Simulation summary

## ordered Sn0.625Si0.375 (R3m)
PET-OMat-S (machine-learned potential) results
isotropic shear modulus μ (Hill approximation): 28.92 GPa
VRH-averaged elastic modulus E: 71.69 GPa
C11: 87.00 GPa
C12: 26.15 GPa
C13: 22.05 GPa
C33: 98.39 GPa

## 27R-SiC (R3m), uniaxial [1-100] strain of -1.5%
Tersoff (force field) results
volume: 10.3 A^3/atom
experiment: unstrained SiC (27-layer polytype, R3m): volume 10.34 Å³/atom (diffraction)

## ordered Rb0.5Li0.5F (C2/c), uniaxial [100] strain of +2%
PBE results
calculated E_gap: 6.47 eV

## ordered Hf0.25Zr0.5Ti0.25O2 (C222), uniaxial [100] strain of -2%
r2SCAN results
average electron effective mass: 0.95 m₀

## intermetallic Fe2RuNi (P2/m), in the Fe2CoNi lattice
PBEsol results
remark: doubtful
net spin moment: 0.82 μ_B/atom

## cubic BaRuO3
revTPSS results
average DOS within approximately ±0.2 eV of the Fermi level: 0.393 states/eV per atom
spin polarization P close to the Fermi level: -17.17 %
maximum spin magnetic moment on a single atom: 1.282 Bohr magnetons

## ordered CdSe0.75Te0.25 (Pmm2), in the Hg4Se3Te lattice
PBE0 results
calculated E_gap: 1.72 eV

## ordered In0.5Ga0.5S0.5Se0.5, isolated sheet
PBE results
remark: doubtful
ionization potential: 6.31 eV

## ordered InP0.5As0.5 (R3m)
GFN1-xTB (tight binding) results
volume: 27.3 A^3/atom

## tin lead silicide Sn2PbSi5 (Cmm2), (001) biaxial strain, ε∥ = +2%, ε⊥ = 0
LDA results
calculated E_gap: 0.00 eV

## HfPtSe4 (P2/m), -1.2% biaxial strain in the (100) plane
PBE+D3(BJ) results
calculated E_gap: 0.00 eV

## TiSnS2Se2 (P3m1)
r2SCAN+rVV10 results
remark: doubtful: the gap is so narrow that the bands may be inverted
average electron effective mass: 0.59 m₀

## ScIn2GaO6 (R3)
MACE-MPA-0 (machine-learned potential) results
isotropic shear modulus μ (Hill approximation): 67.24 GPa
VRH-averaged elastic modulus E: 176.8 GPa
C11: 272.6 GPa
C12: 133.3 GPa
C13: 101.9 GPa
C33: 226.0 GPa

## α-quartz SiO2 (P3_221), uniaxial [0001] strain of +1.5%
PBEsol results
⟨ε⊥⟩: -0.150 %

## rutile GeO2, (001) biaxial strain, ε∥ = +1.6%, ε⊥ = 0
PBEsol results
calculated direct band gap: 1.671 eV
experiment: unstrained GeO2 (rutile, P42/mnm): band gap 4.6 eV

## cubic perovskite BaSnO3, (110) biaxial strain, ε∥ = +2.4%, ε⊥ = 0
PBE results
strain energy: 15.47 meV/atom
direction-averaged in-plane stress σip (positive for tension): 6.726 GPa

## lead cadmium telluride PbCdTe2 (I4/mcm), P = 3 GPa
PBE results
volume: 28.6 A^3/atom

## tin silicide SnSi5 (Imm2), (001) biaxial strain, ε = -1%
GFN1-xTB (tight binding) results
strain energy: 1.772 meV/atom
direction-averaged in-plane stress σip (positive for tension): -1.219 GPa

## tungsten carbide WC (Cmcm)
PBEsol results
volume: 11.0 A^3/atom
experiment: WC (P-6m2): volume 10.38 Å³/atom (diffraction)

## KCrS2 (R-3m), -1.2% biaxial strain in the (0001) plane
r2SCAN results
out-of-plane strain normal to (0001): 0.746 %

## PbZnSSe (P4/mmm), P = 6 GPa
PBE results
volume: 21.6 A^3/atom

## ordered PbGe1.5Si1.5 (Cm)
PET-OMAD-S (machine-learned potential) results
remark: without LO-TO splitting
top zone-centre optical mode: 442 cm-1

## tin oxide SnO2 (P3_121)
MACE-MPA-0+D3(BJ) (machine-learned potential) results
volume: 15.8 A^3/atom
experiment: SnO2 (P42/mnm): volume 11.91 Å³/atom (diffraction)

## AlFe3O6 (R3)
PBEsol results
remark: doubtful
calculated E_gap: 0.49 eV

## BiSbSeTe2, isolated sheet
PBE results
calculated E_gap: 0.71 eV

## cubic perovskite BaTiO3, (110) biaxial strain, ε = +1.6%
PBE results
strain energy: 6.785 meV/atom
direction-averaged in-plane stress σip (positive for tension): 5.271 GPa

## ordered BaHf0.5Zr0.5O3 (Fm-3m)
PBEsol results
volumetric mass density: 7.319 g/cc
mean nearest-neighbour (NN) spacing: 2.253 Å
length of lattice vector a: 8.345 Å
⟨dNN⟩ (Ba site, 8-fold coordination): 2.950 Å

## cubic perovskite BaZrO3, uniaxial [111] strain of +2.4%
PBEsol results
remark: without LO-TO splitting
top zone-centre optical mode: 498 cm-1
experiment: unstrained BaZrO3 (cubic perovskite, Pm-3m): highest zone-centre phonon 516 cm⁻¹ (single crystal, infrared reflectivity with Kramers-Kronig analysis)

## intermetallic RhCo (R-3m)
r2SCAN results
average DOS within approximately ±0.4 eV of the Fermi level: 1.201 states/eV per atom
maximum spin magnetic moment on a single atom: 2.127 Bohr magnetons

## Pb2ZrTiO6 (P4mm), +2% uniaxial strain along [100], other dimensions held
PBE results
calculated E_gap: 1.82 eV

## ordered Ge0.75Si0.25 (C2/m), uniaxial [001] strain of +3%, laterally clamped
LDA results
remark: without LO-TO splitting
top zone-centre optical mode: 450 cm-1

## ZrNbNO3 (P2_1)
PBEsol results
calculated E_gap: 2.50 eV